DFT results

Formula; Symmetry; Case; Theory; Largest spin moment on one atom [μB]; experimental value
TlMnF3; Pm-3m; +1.5% uniaxial deformation along [001]; r2SCANh; 4.612; unstrained TlMnF3 (cubic perovskite, Pm-3m): ordered moment = 4.9 μB (for Mn, 4.2 K, neutron diffraction)
O'3-NaMnO2; -; -; GGA-PBEsol; 3.518; ordered moment = 2.92 μB (for Mn, neutron powder diffraction)
SrNi5As3; Cmcm; -; GGA-PBE; 0.000; -
CsVF5; Pmc2_1; -; PBE+U; 0.980; -
CrGaS2Br2; -; two-dimensional crystal; HSE; 2.996; -
In2Cr2Ga2O9; Pbam; -; r²SCAN; 2.860; -
RbCuMnS2; I-4m2; under biaxial strain of -3% in the (001) plane; GGA-PBEsol; 3.966; -
Na5CoSO2; P4/mmm; under biaxial strain of -1.5% in the (001) plane; PBE0; 1.943; -